Calculated properties

At the PET-OMAD-S (machine-learned potential) level, gallium(III) arsenide (GaAs) (C2/m) shows a volume of 23.0 Å³/atom. In experiments on GaAs (F-43m), the volume is 22.59 Å³/atom (diffraction).
At the DFT-PBEsol level, dimagnesium silicate (Mg<sub>2</sub>SiO<sub>4</sub>) (Fd-3m) shows an isotropic average of the lattice thermal conductivity tensor at 300 K of 32.28 W/(m·K) and an isotopically pure lattice thermal conductivity κ<sub>pure</sub> at 300 K, averaged over x, y and z of 33.24 W/(m·K). In the lab, Mg2SiO4 (forsterite, Pnma) shows a thermal conductivity of 3 W/(m K) (ceramic, approximate typical value).